{"formula": "BaAl2ZrO6", "sg": "No. 123", "xc": "DFT-r2SCAN", "electron effective mass m* [m0]": 0.65}
{"formula": "WSSe", "sg": "No. 164", "case": "under biaxial strain of +3% in the (0001) plane", "xc": "PET-OMat-S+D3(BJ) (machine-learned potential)", "energy relative to the unstrained structure [meV/atom]": 25.24, "mean biaxial stress (tension positive) [GPa]": 6.888}
{"formula": "Sc2AlN3", "sg": "No. 71", "case": "under biaxial strain of +1% in the (001) plane", "xc": "DFT-PBEsol", "remark": "doubtful", "electron effective mass m* [m0]": 0.30}
{"formula": "CoAg", "sg": "P-6m2", "xc": "DFT-PBE", "electronic DOS in a window of about ±0.2 eV centered on the Fermi energy [states/eV per atom]": 0.980, "⟨vF⟩ [10⁵ m/s]": 3.430, "spin polarisation near the Fermi level [%]": -69.84, "maximum site-projected spin moment [Bohr magnetons]": 1.818}
{"formula": "BaCrSb2", "sg": "No. 139", "case": "+1.5% [001] uniaxial strain", "xc": "DFT-r2SCAN", "electronic DOS in a window of about ±0.2 eV centered on the Fermi energy [states/eV per atom]": 0.627, "maximum site-projected spin moment [Bohr magnetons]": 3.745}
{"formula": "anatase TiO2", "case": "+1% [110] uniaxial strain", "experiment": "unstrained TiO2 (anatase, I41/amd): highest zone-centre phonon 639 cm⁻¹ (powder, Raman)", "xc": "DFT-PBEsol", "remark": "without LO-TO splitting", "ω_max(Γ) [cm-1]": 619}
{"formula": "ordered Hf0.5Zr0.25Ti0.25N", "sg": "No. 10", "case": "under biaxial strain of +1% in the (001) plane", "xc": "optB88-vdW", "electronic DOS in a window of about ±0.2 eV centered on the Fermi energy [states/eV per atom]": 0.369}
{"formula": "RhCo", "sg": "No. 166", "case": "under biaxial strain of +1.5% in the (0001) plane", "xc": "DFT-PBE", "length of lattice vector a [Å]": 2.680, "lattice constant c [Å]": 12.61, "volumetric mass density [g/cm3]": 10.27, "average nearest-neighbor distance [Å]": 2.611, "shortest Rh nearest-neighbour distance [Å]": 2.611, "longest center-to-vertex distance in the Rh coordination polyhedron [Å]": 2.680}
{"formula": "Ba2BiTaO6", "sg": "No. 148", "xc": "vdW-DF-C09", "formation energy per atom [eV per atom]": -3.0}
{"formula": "ordered Cd0.25Zn0.75S0.75Te0.125Se0.125", "sg": "No. 6", "xc": "DFT-PBEsol", "mh* (harmonic average over directions) [m0]": 0.296}
{"formula": "W2MoSnS8", "sg": "No. 187", "xc": "PBE+D3(BJ)", "volumetric mass density [g/cm3]": 6.308, "average nearest-neighbor distance [Å]": 2.449, "length of lattice vector a [Å]": 3.256, "lattice constant c [Å]": 24.05, "average of the 6 shortest interatomic distances from the Sn site [Å]": 2.511}
{"formula": "ScAl3C3", "sg": "No. 194", "case": "+2.25% biaxial strain in (0001), no Poisson relaxation", "xc": "DFT-r2SCAN", "energy relative to the unstrained structure [meV/atom]": 17.08, "mean biaxial stress (tension positive) [GPa]": 10.10}
{"formula": "Ba2PbSn3O9", "sg": "No. 123", "xc": "MACE-MPA-0 (machine-learned potential)", "volume per atom [Å3/atom]": 14}
{"formula": "W3Si", "sg": "P42/nbc", "xc": "DFT-r2SCAN", "electronic DOS in a window of about ±0.4 eV centered on the Fermi energy [states/eV per atom]": 0.495}
{"formula": "AlPO4", "sg": "P21", "experiment": "AlPO4 (phase not stated): optical gap 8.1 eV", "xc": "HSEsol", "calculated band gap Eg [eV]": 7.3}
{"formula": "Cs2YAgCl6", "sg": "No. 123", "case": "P4/mmm ordering, 67% unlike pairs", "xc": "optB88-vdW", "remark": "doubtful: it includes the strain energy of another functional's geometry", "ΔE relative to the Fm-3m configuration [meV/atom]": 27.75}